Simulation summary

In2ThBr6 (indium thorium bromide) [C2/c, no. 15] by r2SCAN+rVV10 → magnetization M 0.00 Bohr magnetons per atom
SrSO4 [I41/a] by GGA-PBE → magnetization M 0.00 Bohr magnetons per atom
UTa2WC4 (uranium tantalum tungsten carbide) [P63/mmc, no. 194] by r²SCAN (remark: the magnetic order is undecided) → magnetization M 0.00 Bohr magnetons per atom
PdCl2 (palladium chloride) [Immm, no. 71] by r2SCAN+rVV10 → magnetization M 0.00 Bohr magnetons per atom
VTcI6 (vanadium technetium iodide) [Cc, no. 9] by r2SCAN+rVV10 → magnetization M 0.00 Bohr magnetons per atom
LiBi2SbO6 [C2/c, no. 15] by HSE → magnetization M 0.00 Bohr magnetons per atom
SrV4O9 (strontium vanadium oxide) [P4/n, no. 85] by r2SCAN+U → magnetization M 0.00 Bohr magnetons per atom
TlBeCl4 (thallium beryllium chloride) [P-3, no. 147] by rev-vdW-DF2 → magnetization M 0.00 Bohr magnetons per atom
RbCo2GeO6 [P312, no. 149] by r2SCAN+rVV10 (remark: the magnetic order is undecided) → magnetization M 0.00 Bohr magnetons per atom
intermetallic LaPd2Al3 [Cmcm, no. 63] by r²SCAN → magnetization M 0.00 Bohr magnetons per atom
LaPt2In [P63/mmc] by r²SCAN → magnetization M 0.00 Bohr magnetons per atom
ZrNi3H4 (zirconium nickel hydride) [Pmn21, no. 31] by r²SCAN → magnetization M 0.00 Bohr magnetons per atom
MgNiP (magnesium nickel phosphide) [P213, no. 198] by r²SCAN → magnetization M 0.00 Bohr magnetons per atom
KAgPtF6 [P3m1] by r²SCAN → magnetization M 0.00 Bohr magnetons per atom
KBaRuO4 (potassium barium ruthenium oxide) [P4/nmm, no. 129] by r2SCAN+rVV10 → magnetization M 0.00 Bohr magnetons per atom
SiNF7 [R3m, no. 160] by r2SCAN+rVV10 → magnetization M 0.00 Bohr magnetons per atom
Hf9Ir3AlSi [P63/mmc] by r²SCAN → magnetization M 0.00 Bohr magnetons per atom
Ti2Ga2Al3Ge [P-4m2] by r²SCAN → magnetization M 0.00 Bohr magnetons per atom
MoTcCl7 (molybdenum technetium chloride) [C2/m, no. 12] by r2SCAN+U → magnetization M 0.00 Bohr magnetons per atom
LiZnAl4As5 (lithium zinc aluminum arsenide) [I-4, no. 82] by r²SCAN → magnetization M 0.00 Bohr magnetons per atom
SOCl2·H2O [P21, no. 4] by r²SCAN → magnetization M 0.00 Bohr magnetons per atom
intermetallic Sc5Ir13Pt2 [P4/mmm, no. 123] by r²SCAN → magnetization M 0.00 Bohr magnetons per atom
Heusler Cu2TiIn by r²SCAN → magnetization M 0.00 Bohr magnetons per atom
Na3AlH6 [P21/c] by GGA-PBE → magnetization M 0.00 Bohr magnetons per atom
VI3 (vanadium iodide) [P-1, no. 2] by r2SCAN+U+rVV10 → magnetization M 0.50 Bohr magnetons per atom; vs experiment: VI3 (R-3): saturation moment per atom = 0.3 μB (magnetization)
DyAgAs2 (dysprosium silver arsenide) [P4/nmm, no. 129] by r²SCAN (remark: 4f moments left out) → magnetization M 0.00 Bohr magnetons per atom
corundum-type Ti2O3 [R-3c] by GGA-PBE → magnetization M 0.00 Bohr magnetons per atom
Fe4PSe3 [P4mm, no. 99] by r2SCAN+rVV10 → magnetization M 0.00 Bohr magnetons per atom
KDy2NiO5 (potassium dysprosium nickel oxide) [Pnma, no. 62] by r²SCAN (remark: 4f moments left out; the magnetic order is undecided) → magnetization M 0.11 Bohr magnetons per atom
Nd2NiGaO6 (neodymium nickel gallium oxide) [P-1, no. 2] by r2SCAN+U (remark: 4f moments left out) → magnetization M 0.10 Bohr magnetons per atom
RbSrCuC4 (rubidium strontium copper carbide) [R3m, no. 160] by r²SCAN → magnetization M 0.00 Bohr magnetons per atom
CoIBr [Pna21] by r²SCAN → magnetization M 0.00 Bohr magnetons per atom